Calculated properties

compound & symmetry & system & method & remark & result & experiment \\
\hline
Pt2Mo-type VNi$_2$ & - & - & r2SCAN+rVV10 & - & V/N 11.0 Å^3/atom & volume = 11.57 Å³/atom (diffraction) \\
tetragonal NiPtCu$_6$ & I4mm & 1 + 1 superlattice & EAM (force field) & - & V/N 11.6 Å^3/atom & - \\
tetragonal RbCuC$_2$ & P4/mmm & - & HSE06 & - & formation energy 0.24 eV/atom & - \\
hexagonal LuTaN$_2$ & P6$_3$/mmc & - & TM & - & electronic density of states near the Fermi level (within about 0.4 eV) 0.032 states/eV per atom & - \\
orthorhombic Gd$_2$NiZn$_3$ & Pmm2 & - & PBEsol & - & electronic density of states near the Fermi level (within about 0.4 eV) 0.818 states/eV per atom; degree of spin polarisation around E$_F$ -5.45 %; largest local spin magnetic moment μ$_{spin}$ 6.843 μB & - \\
Ca4CdSnPb & R-3m & 2 + 2 superlattice & r2SCAN & - & ρ 4.461 g/cm3; mean nearest-neighbour distance 3.281 Å; unit cell dimension a 5.406 Å; c 52.83 Å; average bond length from Sn to its 8 closest atoms 3.302 Å; average bond length from Pb to its 8 closest atoms 3.313 Å & - \\
tetragonal MgLa$_2$C$_2$ & I4/mmm & - & HSE06 & - & electronic density of states near the Fermi level (within about 0.4 eV) 0.374 states/eV per atom & - \\
tetragonal HfAg & P4/nmm & - & r2SCAN-L & doubtful: it includes the strain energy of another functional's geometry & formation energy -0.08 eV/atom & - \\
monoclinic Rb$_2$Al$_2$AsP & P2/c & 2 + 2 superlattice & MS1 & - & directionally averaged hole effective mass (harmonic mean) 0.523 m₀ & - \\
monoclinic CsKCeI$_5$Br & Cm & 2 + 2 superlattice & r2SCAN & - & average bond length from Cs to its 12 closest atoms 4.181 Å; average bond length from K to its 12 closest atoms 4.171 Å & - \\
L12 FePt$_3$ & - & - & HSE06 & not the ground state & net magnetization 1.33 μB/atom & Fe0.25Pt0.75 (alloy, Fm-3m): saturation moment per atom = 0.94 μB (4.2 K, magnetization) \\
tetragonal Hf$_2$RuRh & P4/mmm & 3 + 3 superlattice & r2SCAN & - & computed band gap E$_g$ 0.00 eV & - \\
rhombohedral ordered PbSe$_{0.5}$S$_{0.5}$ & R$\bar{3}$m & 1 + 1 superlattice & optB86b-vdW & - & Voigt–Reuss–Hill shear modulus 30.70 GPa; VRH Young's modulus 77.88 GPa; polycrystalline Poisson's ratio ν (Hill average) 0.269; longitudinal wave velocity of the polycrystalline aggregate 3.507 km s⁻¹; v$_t$ (polycrystal) 1.973 km s⁻¹; Debye temperature Θ$_D$ from the average sound velocity 216.1 K & - \\
ordered Cu$_2$GeTe$_{0.5}$S$_{0.5}$Se$_2$ & No. 8 & 2 + 2 superlattice & r2SCAN & - & power reflection coefficient at 589 nm 33.41 %; index of refraction at 589 nm 3.105; extinction coefficient at 589 nm 1.341; index of refraction at 193 nm 2.139; extinction coefficient at 193 nm 1.664 & - \\
PdCuTe2Se2 & P2 & 2 + 2 superlattice & HSE06 & - & computed band gap E$_g$ 0.00 eV & - \\
monoclinic Sr$_2$Pt$_4$SnGeSi$_2$ & P2$_1$/m & 2 + 2 superlattice & PBEsol & doubtful: the cells may differ in a second way, such as a distortion that only some of them made, so their differences needn't come from the stated change & electronic density of states near the Fermi level (within about 0.4 eV) 0.432 states/eV per atom & - \\
orthorhombic Ti$_3$S & Cmcm & - & HSE06 & - & computed band gap E$_g$ 0.00 eV & Ti3S (phase not stated): band gap = 0 eV (metallic, no gap) \\
orthorhombic V$_2$Ru$_2$CoNiPt$_2$ & Pmmm & 1 + 1 superlattice & MACE-MPA-0 (machine-learned potential) & - & B$_0$ 246 GPa & - \\
ordered Hf$_{0.5}$Ti$_{0.5}$CoB$_3$ & No. 38 & 1 + 1 superlattice & PET-OMat-S (machine-learned potential) & - & B$_0$ 257 GPa & - \\
Ir2SnGe & P-6m2 & 1 + 1 superlattice & WC & - & power reflection coefficient at 589 nm 62.33 %; index of refraction at 589 nm 1.911; extinction coefficient at 589 nm 3.438; index of refraction at 193 nm 1.592; extinction coefficient at 193 nm 2.608 & - \\
tetragonal Fe$_4$RbKSe$_4$ & P4/nmm & 2 + 2 superlattice & r2SCAN & doubtful: it includes the strain energy of another functional's geometry & formation energy -0.63 eV/atom & - \\
tetragonal NdPt$_2$Si$_2$ & I4/mmm & - & r2SCAN & doubtful: the cell isn't fully relaxed & V/N 17.7 Å^3/atom & - \\
cubic ordered Ta$_{0.5}$Nb$_{0.5}$Cr$_2$ & F$\bar{4}$3m & - & r2SCAN & - & unit cell dimension a 6.890 Å; ρ 9.784 g/cm3; mean nearest-neighbour distance 2.576 Å; average bond length from Cr to its 6 closest atoms 2.436 Å & - \\
trigonal Cs$_6$TeSe$_5$ & P31m & - & PET-OMat-S+D3(BJ) (machine-learned potential) & - & V/N 45.2 Å^3/atom & - \\
TiCo2P2 & P-3m1 & - & r2SCAN & - & V/N 12.8 Å^3/atom & - \\
tetragonal SrLaAu$_4$Sn$_4$ & P4mm & 1 + 1 superlattice & OFR2 & doubtful: it includes the strain energy of another functional's geometry & formation energy -0.61 eV/atom & - \\
monoclinic Co$_3$Ni & C2/m & - & PBEsol & - & net magnetization 1.36 μB/atom & - \\
Mg4Ru2CuAg & P4/mmm & 1 + 1 superlattice & PET-OMAD-S (machine-learned potential) & - & B$_0$ 103 GPa & - \\
LiCuAl2Se2S2 & C2 & 1 + 1 superlattice & HSE06 & - & formation energy -1.10 eV/atom & - \\
AgAl & P21/m & - & LDA & - & electronic density of states near the Fermi level (within about 0.4 eV) 0.239 states/eV per atom & - \\
quaternary Heusler MnFeCoGa & F$\bar{4}$3m & 1 + 1 superlattice & r2SCAN & doubtful: two programs disagree under PBEsol & index of refraction at 589 nm 2.959; extinction coefficient at 589 nm 2.748; extinction coefficient at 193 nm 1.845 & - \\
Sr2AlInSn3 & Cm & 1 + 1 superlattice & r2SCAN & - & electronic density of states near the Fermi level (within about 0.4 eV) 0.369 states/eV per atom & - \\